RbLaSe2 (R-3m): theory against experiment

Volume
- lab: 33.60 Å³/atom (153 K, diffraction)
- calculated, DFT-LDA: 31.82 Å³/atom
- calculated, SCAN: 34.07 Å³/atom
- calculated, PET-OMAD-S (machine-learned potential): 33.17 Å³/atom
- calculated, CHGNet 0.3.0 (machine-learned potential): 34.67 Å³/atom
- calculated, sX-LDA: 32.48 Å³/atom
- calculated, r²SCAN+D3(BJ): 33.63 Å³/atom
- calculated, PET-OMat-S (machine-learned potential): 34.74 Å³/atom
- calculated, MS2: 34.05 Å³/atom
- calculated, GGA-PBEsol: 33 Å³/atom
- calculated, GGA-PBE: 34.73 Å³/atom
- calculated, r²SCAN+rVV10: 33.64 Å³/atom
- calculated, r²SCAN: 34.31 Å³/atom
- calculated, HSE: 34.26 Å³/atom
- calculated, vdW-DF: 36.25 Å³/atom

Lattice constant c
- lab: 23.71 Å (153 K, diffraction)
- calculated, r²SCAN: 23.83 Å
- calculated, GGA-PBEsol: 23.52 Å
- calculated, HSE: 23.88 Å

Lattice constant a
- lab: 4.431 Å (153 K, diffraction)
- calculated, HSE: 4.455 Å
- calculated, r²SCAN: 4.466 Å
- calculated, GGA-PBEsol: 4.411 Å